DFT results

hybrid DFT (HSE06) run on monoclinic Ca2PdRhF8 (calcium palladium rhodium fluoride) [C2/m] finished: calculated least direct gap = 2.60 eV, density = 4.13 g/cm³
r²SCAN+rVV10 run on monoclinic ordered Mg0.25Hg0.75O [C2/m] finished: calculated least direct gap = 2.00 eV
r²SCANh run on tetragonal CrRuO4 (chromium ruthenium oxide) [I41md] finished: calculated least direct gap = 0.75 eV, density = 5.91 g/cm³, energy above competing phases = -14 meV/atom
hybrid DFT (HSE06) run on trigonal Re2TcO6 (rhenium technetium oxide) [P-31m] finished: calculated least direct gap = 0.76 eV
r²SCANh run on NaSbO3 [Pm-3m] finished: calculated least direct gap = 2.68 eV, density = 5.46 g/cm³, energy above competing phases = 117 meV/atom; vs experimental value: NaSbO3 (R-3): density = 4.8 g/cm³ (powder, commercial grade, about 95% pure); NaSbO3 (ilmenite, R-3): band gap = 3.6 eV
hybrid DFT (HSE06) run on trigonal Mn4GeSe2 [P-3m1] finished: calculated least direct gap = 2.14 eV
hybrid DFT (HSE06) run on PrCuO3 [R-3c] (remark: 4f levels left out) finished: calculated least direct gap = 2.36 eV
DFT (r2SCAN) run on CuIn2GeO6 [Pbcm] finished: calculated least direct gap = 1.36 eV
DFT (r2SCAN) run on orthorhombic Sr5P2O2 [Pmn21] finished: calculated least direct gap = 1.76 eV
DFT (r2SCAN) run on calomel (dimercury dichloride) finished: calculated least direct gap = 3.50 eV
DFT (r2SCAN) run on tetragonal SrRu2O4 (strontium ruthenium oxide) [I4/mmm] finished: calculated least direct gap = 0.85 eV
r²SCAN+U run on orthorhombic CoGa2TiO6 (cobalt gallium titanium oxide) [Pnnm] finished: calculated least direct gap = 2.19 eV
DFT (r2SCAN) run on monoclinic Fe2S3 (iron sesquisulfide) [Cc] finished: calculated least direct gap = 0.88 eV
hybrid DFT (HSE06) run on orthorhombic Ag2O3 (disilver trioxide) [Fdd2] finished: calculated least direct gap = 1.96 eV, calculated band gap with spin-orbit coupling = 1.71 eV
hybrid DFT (HSE06) run on tetragonal TiO2 (titania) [I-42d] finished: calculated least direct gap = 5.19 eV; vs experimental value: TiO2 (anatase, I41/amd): smallest direct gap = 3.5 eV
r²SCAN+U run on triclinic Cu2PdGeO5 [P-1] finished: calculated least direct gap = 1.33 eV
hybrid DFT (HSE06) run on tetragonal Cs2BaI4 (cesium barium iodide) [I-42d] finished: calculated least direct gap = 4.65 eV
r²SCAN+rVV10 run on monoclinic Mg2WSe4 (magnesium tungsten selenide) [Cm] finished: calculated least direct gap = 1.53 eV
hybrid DFT (HSE06) run on zeta-V2O5 [C2/m] finished: calculated least direct gap = 3.24 eV; vs experimental value: V2O5 (Pmmn): smallest direct gap = 2.3 eV (powder, diffuse reflectance)
DFT (r2SCAN) run on monoclinic Sr2YAlO5 (strontium yttrium aluminum oxide) [P21/c] finished: calculated least direct gap = 5.26 eV
hybrid DFT (HSE06) run on monoclinic B5C2 [P21/c] finished: calculated least direct gap = 3.67 eV
hybrid DFT (HSE06) run on monoclinic Mg7Al22O40 (magnesium aluminum oxide) [Cm] finished: calculated least direct gap = 5.60 eV
DFT (r2SCAN) run on hexagonal La3CuO5 (lanthanum copper oxide) [P63/mmc] finished: calculated least direct gap = 2.33 eV
hybrid DFT (HSE06) run on tetragonal Ba4Sm4Zn2Ni2Mn2Fe2O21 [P-4m2] (remark: 4f levels left out) finished: calculated least direct gap = 1.95 eV